We ran DFT (LDA) on hexagonal NiBa$_{3}$Sb$_{2}$O$_{9}$ (space group P6$_{3}$mc) and found that its spin contribution to the Ni magnetic moment is 1.36 μ_B.

When calcite-type gallium orthoborate (space group R$\bar{3}$c) is calculated with PBE0, the calculated direct band gap is 7.01 eV.

We ran BEEF-vdW on orthorhombic nickelous sulfate (space group Cmcm) and found that its a-axis length is 5.233 Å, its b-axis length is 7.983 Å and its c is 6.479 Å. When it is measured, a = 5.155, b = 7.842, c = 6.338 Å (diffraction, on the paper's own axes).

When AlB2-type yttrium disilicide is calculated with DFT-PBEsol, the cell volume per atom is 18.6 Å³/atom. Experimentally, YSi2 (P6/mmm) has a volume of 17.53 Å³/atom (diffraction).

When skutterudite cobalt triarsenide is calculated with vdW-DF-cx, the bulk modulus B is 126 GPa. Experimentally, it has a bulk modulus of 101 GPa (skutterudite).

We ran r2SCAN-L on SbSBr (space group Pnma) and found that its calculated electronic band gap is 1.94 eV. When it is measured, the band gap is 2.22 eV (SbSI type).

When half-Heusler zirconium nickel stannide (space group F$\bar{4}$3m) is calculated with DFT-PBEsol, the formation energy is -0.75 eV per atom.

When TaPt3 (space group P21/m) (on the r2SCAN structure) is calculated with RPA, the E$_{coh}$ is 6.96 eV per atom.